Calculated properties

Formula & Symmetry & System & lab value & Method & Remark & Result \\
\hline
NiAgCu$_{4}$Al$_{2}$(11-20) & R3m, #160 & 6.2 Å thick film & - & r2SCAN+rVV10 & doubtful: it includes the strain energy of another functional's geometry & surface energy 1.71 J/m² \\
NiCu$_{2}$Al$_{2}$(010) & Cm, #8 & 5.3 Å thick film & - & r2SCAN+rVV10 & doubtful & density of states within about 0.2 eV of the Fermi level 0.372 states/eV per atom \\
Mn2Ga2Se5 & P-3m1 & sheet, 1 layer & - & r2SCAN+rVV10 & not the ground state & formation energy -0.77 eV per atom \\
YAlCO & R-3m, #166 & - & - & HSE06 & - & calculated smallest direct gap 1.968 eV \\
MgYAuAg & - & (110) film, ~7 Å thick, outermost Ag replaced by In & - & PBEsol & - & work function 3.87 eV \\
NaCaP(110) & F-43m, #216 & 19.0 Å thick film & - & LDA & doubtful: it includes the strain energy of another functional's geometry & surface energy 0.68 J/m² \\
Ca$_{2}$Pt$_{6}$Si$_{3}$ & P31m, #157 & As substituting for Si ($\mathrm{As_{Si}}$), 1 out of 9 & - & r²SCAN & - & density of states within about 0.4 eV of the Fermi level 0.370 states/eV per atom \\
Rb4KH5 & R-3m & Ba substituting for Rb (site 2 of 2), 1 in 12 & - & r2SCAN+D3(BJ) & - & substitution energy 0.27 eV \\
RhCoP & P4/nmm & (100) surface, 3.5 Å film & - & r2SCAN+rVV10 & - & surface energy 2.21 J/m² \\
ZrOTe & P4/nmm & sheet, 2 layers & - & PBEsol & - & hole mass (harmonic mean over directions) 0.303 m_e \\
Ta4NbN5 & Cm & Hf substituting for Ta (site 3 of 4), 1 in 12 & - & HSE06 & - & density of states within about 0.4 eV of the Fermi level 0.188 states/eV per atom \\
La$_{2}$PdN$_{2}$ & I4/mmm, #139 & - & - & HSE06 & - & calculated band gap 0.68 eV \\
Hf$_{2}$Se & - & (0001) film, ~12 Å thick, outermost Hf replaced by Zr & - & MS1 & - & calculated band gap 0.00 eV \\
HfVS$_{2}$Se$_{2}$ & Pm, #6 & sheet, 1-layer-thick film & - & vdW-DF2 & - & calculated band gap 0.00 eV \\
Y2ScCu3 & P4/mmm & (101) surface, 6.4 Å film & - & HSE06 & - & calculated band gap 0.00 eV \\
TiNbSi & P31m, #157 & Mg substituting for Ti ($\mathrm{Mg_{Ti}}$), 1 out of 9 & - & optB88-vdW & doubtful: it includes the strain energy of another functional's geometry & substitution energy 1.06 eV \\
In$_{6}$N$_{2}$PAs$_{3}$ & P1, #1 & neutral P on the N site ($\mathrm{P_{N}}$) (site 2 of 2), simulation box of 24 atoms & - & PBEsol & - & calculated gap between filled and empty levels 0.000 eV \\
tetragonal Ag₂BeSiSe₄ & I-4, No. 82 & - & - & DD-r2SCANH & - & calculated widest gap near the Fermi level 2.776 eV; calculated gap between filled and empty levels 2.776 eV \\
Ru$_{2}$CuAl$_{3}$(100) & Pmma, #51 & 10.4 Å thick film & - & PBEsol & - & density of states within about 0.2 eV of the Fermi level 0.685 states/eV per atom \\
ε-InSe & P-6m2, #187 & Sn substituting for Se ($\mathrm{Sn_{Se}}$) (site 1 of 2), 1 out of 16 & - & vdW-DF2 & doubtful: the moment doesn't fit the electron count, so bands are partly filled on this k-mesh & net spin moment of the cell 1.559 μB; largest spin moment on one atom 0.261 μB \\
MnAsSeS3 & P-1 & - & - & r2SCAN+rVV10 & - & density 4.200 g/cm³; mean distance to the nearest neighbour 2.365 Å; lattice constant a 6.135 Å; lattice constant b 6.879 Å; lattice constant c 6.930 Å; mean distance from Se to its 3 nearest neighbours 2.484 Å \\
Hg2Zn2S3Se & Cm & - & - & PBEsol & without LO-TO splitting & highest zone-center phonon frequency 308 cm⁻¹ \\
α-AgGaO$_{2}$ & R-3m, #166 & - & band gap = 2.5 eV (3-layer polytype, powder, diffuse reflectance) & CAM-B3LYP & - & calculated widest gap near the Fermi level 5.114 eV; calculated gap between filled and empty levels 5.114 eV \\
Rh$_{4}$CoNi$_{5}$(100) & C2/m, #12 & 12.8 Å thick film & - & PBEsol & - & net magnetic moment 0.75 μB per atom \\
InGa4As4Sb & Imm2 & (100) surface, 6.2 Å film & - & r²SCAN & - & ionization potential 4.92 eV \\
BiSb$_{2}$GaTe$_{6}$ & Cm, #8 & sheet, number of layers: 2 & - & r2SCAN+D3(BJ) & - & cleavage energy 0.32 J/m² \\
Ba$_{2}$Bi$_{2}$O$_{2}$Te$_{3}$(010) & C2/m, #12 & 4.3 Å thick film & - & LDA & doubtful: it includes the strain energy of another functional's geometry & surface energy 0.49 J/m² \\
CaF2-type PtAl$_{2}$ & - & - & - & LDA & - & density of states within about 0.2 eV of the Fermi level 0.396 states/eV per atom; mean Fermi velocity 9.893 10⁵ m/s \\
Ca$_{3}$Ir$_{2}$Zn$_{3}$(001) & Cmcm, #63 & 22.2 Å thick film & - & r²SCAN & - & mean distance to the nearest neighbour 2.663 Å; distance between the film's outermost nuclei 21.34 Å; shortest distance between two atoms 2.429 Å \\
Co$_{2}$Pt$_{2}$Cu & Imm2, #44 & - & - & r²SCAN & - & calculated band gap 0.00 eV \\
MoSnS$_{4}$ & Pmmn, #59 & - & - & HSE06 & - & density of states within about 0.4 eV of the Fermi level 0.236 states/eV per atom \\
InAl$_{3}$AsP$_{3}$ & Pmm2, #25 & - & - & r²SCAN & - & density 3.391 g/cm³; mean distance to the nearest neighbour 2.395 Å; lattice constant a 3.976 Å; lattice constant b 7.956 Å; lattice constant c 5.628 Å; mean distance from As to its 4 nearest neighbours 2.459 Å \\